Simulation summary

With DFT-r2SCAN, we obtain for Hf6NbSn2 (P-62m) a volume of 22.0 Å³ per atom.
Calculations on CrPd5Se (P4/mmm) with DFT-r2SCAN yield a volume of 15.9 Å³ per atom.
With r2SCAN+U, we obtain for KNaCoO3 (C2/c) a volume of 13.3 Å³ per atom.
With r2SCAN+U, we obtain for TlBa2FeO5 (Cmc21) a volume of 16.4 Å³ per atom.
With DFT-r2SCAN, we obtain for Rb2TlInF6 (R-3) a volume of 19.8 Å³ per atom.
With r2SCAN+rVV10, we obtain for GdYZr2Sb2 (I4mm) a volume of 25.4 Å³ per atom.
With DFT-r2SCAN, we obtain for FeCo2 (P4/mmm) a volume of 11.3 Å³ per atom.
With DFT-r2SCAN, we obtain for LaCeS2F2 (P4mm) a volume of 18.8 Å³ per atom.
With DFT-r2SCAN, we obtain for UNi2Sn (Fm-3m) a volume of 17.1 Å³ per atom. Experimentally, it has a volume of 17.05 Å³/atom (diffraction).
With DFT-r2SCAN, we obtain for Zr4IrGa (P4/mcc) a volume of 20.5 Å³ per atom.
Calculations on PaICl6 (P-1) with r2SCAN+rVV10 yield a volume of 31.9 Å³ per atom.
With DFT-r2SCAN, we obtain for Zr4BiSbP2 (P-6m2) a volume of 21.6 Å³ per atom.